Calculated properties

cuprite (dicopper oxide), +1% biaxial strain in the (110) plane by PET-OMAD-S+D3(BJ) (machine-learned potential) -> average volume per atom 12.2 Å3/atom; vs measured: unstrained Cu2O (Pn-3m): volume = 12.97 Å³/atom (diffraction)
GaAl6As7 in I-4m2 by GGA-PBEsol -> vt (polycrystal) 3.194 km/s, Debye temperature from elastic constants 372.8 K
strontium palladium oxide Sr2PdO4 in Cmmm by SevenNet-l3i5 (machine-learned potential) -> average volume per atom 17.3 Å3/atom
strontium lanthanum oxide SrLaO4 in Cm, +2.25% biaxial strain in the (100) plane by HSE06 hybrid DFT -> lowest optical phonon frequency at Γ (imaginary shown as negative) -221.1 cm^-1
B2 MgAu by GGA-PBEsol (remark: without LO-TO splitting) -> highest-frequency Γ mode without LO–TO splitting 206 cm^-1
NiRu3 in C2/m by HSE06 hybrid DFT -> theoretical band gap 0.00 eV
ZnHgSe2 in Cm, +2% uniaxial strain along [001] by DFT-LDA -> average volume per atom 25.0 Å3/atom
Cu2CdSnS2Se2 in C2, -0.75% biaxial strain in the (001) plane by HSE06 hybrid DFT -> theoretical smallest valence-to-conduction band gap at the same k-point 0.952 eV, strain energy 0.701 meV/atom, average in-plane stress (tensile positive) -0.645 GPa
Ti-Nb-Pd-Pt compound Ti6Nb2Pd3Pt in I4mm by TPSS (remark: doubtful: it includes the strain energy of another functional's geometry) -> formation enthalpy -0.43 eV atom⁻¹
strontium bismuth chloride Sr2BiCl2 in I4/mmm by r2SCAN meta-GGA (remark: without LO-TO splitting) -> highest-frequency Γ mode without LO–TO splitting 254 cm^-1
silver zirconium phosphide Ag2ZrP2 in P-3m1 by HSE06 hybrid DFT (remark: without LO-TO splitting) -> highest-frequency Γ mode without LO–TO splitting 294 cm^-1
TaMoAu2 in Cmmm by GGA-PBEsol -> average volume per atom 16.4 Å3/atom
ZrNb2C2 in R-3m by r2SCAN meta-GGA -> ρλ figure of merit for c-axis transport 24.48 10⁻¹⁶ Ω m²
Ga2MgSiO6 in I4/m by DSH -> theoretical smallest valence-to-conduction band gap at the same k-point 2.691 eV
KO2F2 in C2/m by HSE06 hybrid DFT -> average volume per atom 17.0 Å3/atom
Ba2YAg5S6 in C2/m by PET-MAD-S 1.6 (machine-learned potential) -> average volume per atom 23.4 Å3/atom
beryllium cadmium zinc selenide BeCd2ZnSe4 in R3m, on the lattice of BeCd2ZnS4 by GGA-PBEsol (remark: without LO-TO splitting) -> highest-frequency Γ mode without LO–TO splitting 592 cm^-1
ZrTaTi2 in Fm-3m by optB88-vdW -> average volume per atom 18.4 Å3/atom
Hf-Ti-In compound Hf3Ti2In in Cmmm, at 1.5 GPa by WC -> theoretical band gap 0.00 eV
vanadium niobium carbide VNbC2 in P-6m2, on the lattice of TaNbC2 by MACE-MPA-0 (machine-learned potential) (remark: without LO-TO splitting) -> highest-frequency Γ mode without LO–TO splitting 528 cm^-1
In2SbTe in P4/mmm, on the lattice of Sc2SbTe by DFT-LDA -> density of states within about 0.2 eV of the Fermi energy 0.263 states/eV per atom, Fermi velocity averaged over the Fermi surface 11.76 10⁵ m/s
hafnium titanium telluride Hf2TiTe6 in C2/m by optB88-vdW -> average volume per atom 30.7 Å3/atom
barium zirconium oxide Ba4Zr3O10 in I4/mmm by mTASK -> electron effective mass 0.56 m0
Be2Sn2P3Bi in C2 by LAK -> hole conductivity effective mass (directional harmonic mean) 0.176 m0